First-principles data

* WTiZrSnS8 (P-1): r²SCAN+D3(BJ)-ATM near-Fermi-level density of states (DOS, window half-width ≈ 0.4 eV) 0.336 states/eV per atom
* ordered Sn0.375Si0.125Ge0.5 (Cm, No. 8), -1.5% uniaxial strain along [001]: DFT-PBEsol computed bandgap 0.00 eV
* In2Al2YLa (P-3m1, No. 164): mBEEF near-Fermi-level density of states (DOS, window half-width ≈ 0.2 eV) 0.481 states/eV per atom
* InTe (Fmm2, No. 42): rev-vdW-DF2 cell volume per atom 36.6 Å³/atom; vs expt.: InTe (Fm-3m): volume 29.22 Å³/atom (diffraction)